DFT results

Compound  Space group  Case  observed  Functional  Remark  Result
InIrF<sub>6</sub>  R-3, rhombohedral  -  -  hybrid DFT (HSE06)  -  electron band mass 1.18 m_e
BC8 Si  -  -  volume 18.26 Å³/atom (diffraction)  DFT-PBEsol  -  volume per atom 18.0 Å^3/atom
Co<sub>5</sub>Al<sub>4</sub>Ge  P4/mmm, tetragonal  -  -  WC  doubtful: it includes the strain energy of another functional's geometry  formation energy per atom -0.52 eV atom⁻¹
MgPb<sub>3</sub>Se<sub>2</sub>Te<sub>2</sub>  Cmm2, orthorhombic  -  -  DFT (r2SCAN)  -  formation energy per atom -0.71 eV atom⁻¹
ordered PtSe<sub>0.125</sub>S<sub>0.875</sub>  P1, triclinic  -0.8% uniaxial strain along [010]  -  DFT-PBEsol  -  volume per atom 17.1 Å^3/atom
calcite-type InBO<sub>3</sub>  -  -  a = 4.823, c = 15.456 Å (calcite type)  DFT (r2SCAN)  -  mass density 5.473 g/cm³; average nearest-neighbor distance 1.538 Å; cell parameter a 4.850 Å; cell length c 15.51 Å; average distance from the In site to its 6 nearest neighbors 2.174 Å
ordered Hf<sub>0.25</sub>Ti<sub>0.75</sub>O<sub>2</sub>  P422, tetragonal  on the lattice of HfZr3O8  -  vdW-DF  -  theoretical E<sub>gap</sub> 1.81 eV
TiMnIrPt  Pmmm  on the lattice of TiMnCoPt  -  DFT (r2SCAN)  doubtful: it relaxed to a cell whose proportions differ from the given one's by over 8%  density of states N(E) averaged over approximately E<sub>F</sub> ± 0.2 eV 0.436 states/eV per atom; avg. Fermi velocity v<sub>F</sub> 4.524 10⁵ m/s; spin polarization P close to the Fermi level -60.77 %; max. atomic spin moment m<sub>s</sub> 3.757 μB; orbital part of the moment on the most strongly magnetic element 0.023 μB
Mn<sub>2</sub>NiZnC  P4/mmm, tetragonal  spins parallel  -  WC  -  total magnetic moment per atom 0.81 Bohr magnetons per atom
ZrTaCoNi<sub>3</sub>  Cc, monoclinic  -  -  SevenNet-0 (machine-learned potential)  -  Hill shear modulus 51.23 GPa; aggregate Young's modulus Y (VRH) 141.3 GPa; highest Γ-point phonon frequency of the simulation cell 335.6 cm⁻¹; energy relative to the R3m ordering -1.553 meV atom⁻¹; ν<sub>VRH</sub> 0.379; polycrystalline longitudinal elastic wave velocity v<sub>l</sub> 5.005 km s⁻¹
W<sub>2</sub>CrMn  Fm-3m, cubic  -  -  hybrid DFT (HSE06)  without LO-TO splitting  top zone-centre optical mode 337 cm⁻¹
KAgHgS<sub>2</sub>  C2/m, monoclinic  -  -  mBJ  -  electron band mass 0.38 m_e